DFT results

Calculations on substitutional manganese on the hafnium site in cubic Hf3N4 (I-43d, no. 220) (1 in 12) with vdW-DF2 yield a calculated largest energy gap near the Fermi level of 0.696 eV and a calculated HOMO-LUMO gap of 0.000 eV. Experimentally, undoped Hf3N4 (cubic (c-Hf3N4), I-43d) has a band gap of 1.8 eV. Calculations on a neutral lead vacancy in PbCd3SeTe3 (Pmm2, no. 25) (32-atom cell) with vdW-DF3-opt2 yield a calculated largest energy gap near the Fermi level of 0.751 eV and a calculated HOMO-LUMO gap of 0.751 eV. With DD-RSH-CAM, we obtain for the francium yttrium fluoride FrY2F7 (Cmmm, no. 65) a calculated largest energy gap near the Fermi level of 11.99 eV and a calculated HOMO-LUMO gap of 11.99 eV. Calculations on M'-type YTaO4 with DD-RSH-CAM yield a calculated largest energy gap near the Fermi level of 6.938 eV and a calculated HOMO-LUMO gap of 6.938 eV. Measurements on YTaO4 (P2/c) find an optical gap of 5.1 eV (at an unstated temperature, from absorption and luminescence, on a powder). With v2-sregTM, we obtain for Ga4N3P (I-42m, no. 121) a calculated largest energy gap near the Fermi level of 0.878 eV and a calculated HOMO-LUMO gap of 0.878 eV. With DFT-HSE06, we obtain for substitutional germanium on the tin site (3-fold site) in α-SnF2 (12.5% Ge) a calculated largest energy gap near the Fermi level of 4.167 eV and a calculated HOMO-LUMO gap of 4.167 eV. Calculations on S substituting for As (site 4 of 4) in Ga6AlAs7 (I-4m2) (1 in 14) with MVS yield a calculated largest energy gap near the Fermi level of 1.737 eV and a calculated HOMO-LUMO gap of 0.000 eV. With DFT-HSE06, we obtain for substitutional platinum on the selenium site (site 1 of 2) in epsilon-InSe (1 in 16) a calculated largest energy gap near the Fermi level of 1.296 eV and a calculated HOMO-LUMO gap of 1.296 eV. As measured, undoped InSe (P-6m2) has a band gap of 1.31 eV (4 K, near-band-edge photoluminescence peak). Calculations on the magnesium niobium oxide Mg3Nb6O11 (P-3m1, no. 164) with mTASK yield a calculated largest energy gap near the Fermi level of 0.907 eV and a calculated HOMO-LUMO gap of 0.907 eV. Calculations on substitutional germanium on the oxygen site (next to 1 Zr) in K2NiF4-type Ba2ZrO4 (1 in 20) with r2SCAN+rVV10 yield a calculated largest energy gap near the Fermi level of 1.412 eV and a calculated HOMO-LUMO gap of 0.000 eV. Calculations on substitutional tellurium on the arsenic site (site 4 of 4) in Ga3Al2PAs4 (P1, no. 1) (1 in 12) with DFT-r2SCAN yield a calculated largest energy gap near the Fermi level of 1.613 eV and a calculated HOMO-LUMO gap of 0.000 eV. With B3PW91, we obtain for substitutional tellurium on the bromine site in Rb2SeBr4 (I4/mmm, no. 139) (1 in 16) a calculated largest energy gap near the Fermi level of 1.883 eV, a calculated HOMO-LUMO gap of 1.883 eV, a net spin magnetization integrated over the cell of 1 Bohr magnetons and a largest on-site spin moment of 0.433 Bohr magnetons.